Computed values

[DFT (LDA)] titanium orthosilicate in F-43m: Poisson's ratio νH in the Hill approximation = 0.402, vL (polycrystal) = 8.963 km/s, transverse elastic wave velocity in the polycrystal = 3.631 km/s, ΘD (elastic) = 450.2 K
[DFT-PBEsol] CoFeMn in I4mm, uniaxial strain ε = +1% along [100]: magnetic moment per atom = 2.12 Bohr magnetons per atom
[DFT-PBE] NiAs-type AuSn: average volume per atom = 23.8 Å³ per atom; vs measured: volume = 22.35 Å³/atom (diffraction)
[optB86b-vdW] ordered Ba0.5Sr0.5MnO3 in Fm-3m (remark: not the ground state): largest local spin magnetic moment μ_spin = 2.679 Bohr magnetons
[DFT (LDA)] InGa2N3 in P3m1: compression modulus = 176 GPa
[DFT (r2SCAN)] ordered CdTe0.5Se0.5 in Cm, uniaxial strain ε = -1.5% along [010]: average electron effective mass = 0.09 m_e
[PBE0@PBE] SiGe in Cc: calculated electronic band gap = 1.61 eV; vs measured: Si0.5Ge0.5 (alloy, amorphous): optical gap = 1.43 eV (film, hydrogenated a-Si,Ge:H, about 50 at.% Ge, magnetron sputtered, Tauc plot)
[DFT (r2SCAN)] lutetium niobate in P-4m2, under 8 GPa (remark: doubtful): average electron effective mass = 0.66 m_e
[DFT-PBEsol] BiNbTe4 in Imma, under biaxial strain of -1% in the (010) plane: E_strained − E_unstrained = 0.857 meV/atom, mean in-plane stress (negative in compression) = -0.402 GPa
[rev-vdW-DF2] BiScO3 in P4mm, on the lattice of BiFeO3: average nearest-neighbor distance = 2.035 Å, average distance from the Sc site to its 5 nearest neighbors = 1.990 Å
[MACE-MPA-0 (machine-learned potential)] AsNNb2O in P2/m (remark: doubtful: it relaxed to a cell whose proportions differ from the given one's by over 8%): average volume per atom = 19.1 Å³ per atom
[rev-vdW-DF2] Al4NiPt3 in R3, +1% biaxial strain parallel to (0001), zero out-of-plane strain: electronic DOS in a window of about ±0.2 eV centered on the Fermi energy = 0.195 states/eV per atom
[DFT-PBE] BaCuO3Sr in Imm2: electronic DOS in a window of about ±0.2 eV centered on the Fermi energy = 0.118 states/eV per atom
[DFT (LDA)] germanium selenide, 2D sheet: hole effective mass mh* harmonically averaged over directions = 0.118 m_e
[SevenNet-l3i5 (machine-learned potential)] Ge2O6Sn in C2: lowest zone-centre optic mode frequency (negative when imaginary) = 100.4 cm^-1
[SevenNet-l3i5 (machine-learned potential)] GaScSi2O7 in C2: average volume per atom = 11.2 Å³ per atom
[PBE+D3(BJ)] AuCl4Ga in C2/m, in the AuAlCl4 lattice: average nearest-neighbor distance = 2.439 Å, average distance from the Ga site to its 6 nearest neighbors = 2.398 Å
[DFT (r2SCAN)] Al2CaO6Ti in R32 (remark: doubtful): average electron effective mass = 2.06 m_e
[PBE+D3(BJ)] MoNbS2Se2 in P3m1: compression modulus = 56 GPa
[MACE-MPA-0 (machine-learned potential)] CuKNa2O2 in I4mm: formation energy per atom = -1.22 eV/atom
[mBJ] ordered Hf0.5Zr0.5O2 in P4/mmm, under 2 GPa: average electron effective mass = 1.16 m_e
[DFT-PBE] MgZnO2 in P3m1, -1.6% uniaxial strain along [11-20]: average volume per atom = 12.2 Å³ per atom
[PET-OMat-S (machine-learned potential)] SnGe3O8 in P2, -2% uniaxial strain along [001]: average volume per atom = 10.2 Å³ per atom
[RPBE] wurtzite indium antimonide (remark: doubtful): elastic tensor component C44 = 15.10 GPa, Poisson's ratio νH in the Hill approximation = 0.269, Vickers hardness predicted by an empirical model = 2.688 GPa, vL (polycrystal) = 3.294 km/s, transverse elastic wave velocity in the polycrystal = 1.853 km/s, ΘD (elastic) = 182.8 K; vs measured: InSb (F-43m): longitudinal speed of sound = 3.8 km/s, transverse speed of sound = 1.91 km/s (293 K); InSb (sphalerite, F-43m): Poisson's ratio = 0.27, Vickers hardness = 2.2 GPa (50 g load); InSb (zincblende, F-43m): Debye temperature = 200 K (from elastic constants)
[DFT-PBEsol] MoN2Nb in P-6: formation energy per atom = -0.93 eV/atom
[DFT-PBEsol] GeSSe in Cc, uniaxial strain ε = -1% along [001]: E_strained − E_unstrained = 0.301 meV/atom, uniaxial stress σ (positive in tension) = -0.369 GPa
[PET-OMat-S (machine-learned potential)] Au2Cu3PdSn2 in Pm: average volume per atom = 16.6 Å³ per atom
[vdW-DF-C09] Bi2GeTe4, 2D sheet: calculated minimum direct band gap = 1.203 eV
[SevenNet-0 (machine-learned potential)] Zn6O4SeS in P-3m1: elastic tensor component C11 = 190.4 GPa, elastic tensor component C12 = 146.8 GPa, elastic tensor component C13 = 107.3 GPa, elastic tensor component C33 = 230.4 GPa, elastic tensor component C44 = 28.00 GPa
[PET-OMAD-S (machine-learned potential)] B20 cobalt monosilicide in P213, under biaxial strain of +0.5% in the (001) plane: average volume per atom = 10.6 Å³ per atom
[MACE-MPA-0+D3(BJ) (machine-learned potential)] beta-Ge3N4 in P63/m, +1% biaxial strain in the (0001) plane: E_strained − E_unstrained = 2.636 meV/atom, mean in-plane stress (negative in compression) = 3.358 GPa
[PET-MAD-S 1.6 (machine-learned potential)] hafnium oxide in P42/nmc, under biaxial strain of -3.6% in the (100) plane: E_strained − E_unstrained = 30.90 meV/atom, mean in-plane stress (negative in compression) = -13.33 GPa